N12 run on Sn₆Cu₃NiCo₂ (space group R3̄, #148), at 8 GPa finished: calculated E_g = 0.00 eV
TPSS run on InSb finished: calculated E_g = 0.00 eV [observed: band gap = 0.17 eV (ZnS type, 298 K)]
MS-B86bl run on AlTa₄Ge (space group I422, #97) finished: calculated E_g = 0.00 eV
DFT-HSE06 run on Pb2BO3Br (space group P321) finished: calculated E_g = 4.31 eV [observed: band gap = 3.33 eV (UV absorption edge)]
HSE12s run on Zn4RhNi (space group I4/mmm) finished: calculated E_g = 0.00 eV
DFT-HSE06 run on ordered GaP₀.₅Sb₀.₅ (space group R3m, #160) finished: calculated E_g = 0.28 eV
DFT-HSE06 run on Pt₃PdBa₄Te₄ (space group C2, #5) (remark: doubtful) finished: calculated E_g = 0.39 eV
mBEEF run on SnPtS2Te2 (space group P3m1), +2% biaxial strain in the (0001) plane finished: calculated E_g = 0.00 eV
rSCAN run on PtTiO₄ (space group I4₁md, #109) finished: calculated E_g = 1.00 eV
DD-r2SCANH run on Cd₃LiRbO₄ (space group Cm, #8), +1% uniaxial strain along [010] finished: calculated E_g = 2.87 eV
DFT-HSE06 run on Au₂Ni₄MnMgN₂ (space group I4/mmm, #139), -3% biaxial strain in the (100) plane, other dimensions held (remark: not the ground state) finished: calculated E_g = 0.00 eV
DFT-r2SCAN run on InCu (space group P6₃/mmc, #194), -1.5% uniaxial strain along [1-100] finished: calculated E_g = 0.00 eV
DFT-HSE06 run on Zn₂CaP₂ (space group P3̄m1, #164), +1.5% uniaxial strain along [11-20] finished: calculated E_g = 1.34 eV
HISS run on hcp Ni (space group P6₃/mmc, #194) finished: calculated E_g = 0.00 eV [observed: Ni (Fm-3m): band gap = 0 eV (a metal, no gap)]
DFT-PBEsol run on Bi₂O₂ClI (space group P4mm, #99) finished: calculated E_g = 1.51 eV [observed: Bi2O2ClI (alloy, P4/nmm): band gap = 1.86 eV (optical absorption edge)]
DFT (LDA) run on Cu₃Ga (space group Pm3̄m, #221) finished: calculated E_g = 0.00 eV
DFT-HSE06 run on ZnPd2Al4 (space group Cmmm) finished: calculated E_g = 0.00 eV
DFT-HSE06 run on CdZnHgMgTe₄ (space group Cm, #8), -1% biaxial strain in the (010) plane finished: calculated E_g = 1.40 eV
DFT-HSE06 run on InNaGeF₆ (space group P312, #149) finished: calculated E_g = 4.81 eV
DFT-HSE06 run on SrO (space group P6₃/mmc, #194) finished: calculated E_g = 4.01 eV [observed: SrO (Fm-3m): band gap = 5.8 eV]
MS-PBEl run on ZrSi (space group P2₁/m, #11) finished: calculated E_g = 0.00 eV [observed: ZrSi (B27, Pnma): band gap = 0 eV (metallic, no gap)]
HSEsol run on Al₂Mn₃Fe (space group P4/mmm, #123) finished: calculated E_g = 0.00 eV
DFT-PBEsol run on Au₃Sr₂Ge (space group R3̄m, #166), +1.5% biaxial strain in the (0001) plane finished: calculated E_g = 0.00 eV
DFT-HSE06 run on ordered Ge₀.₁₂₅Si₀.₈₇₅ (space group Pmm2, #25), +2% uniaxial strain along [001] finished: calculated E_g = 1.02 eV